DFT results

- Be2GaGeN5Si in #21: r2SCAN heat of formation -0.96 eV atom⁻¹
- orthorhombic barium silicide: evGW0 calculated energy band gap 1.51 eV; vs experiment: band gap = 1.3 eV (orthorhombic BaSi2 type, 300 K, indirect)
- Bi2MgO6 (magnesium bismuthate) in #60: r2SCAN atomic volume 12.5 Å³/atom
- MgAgAs-type ErNiSb: r2SCAN+rVV10 atomic volume 20.3 Å³/atom; vs experiment: volume = 20.55 Å³/atom (diffraction)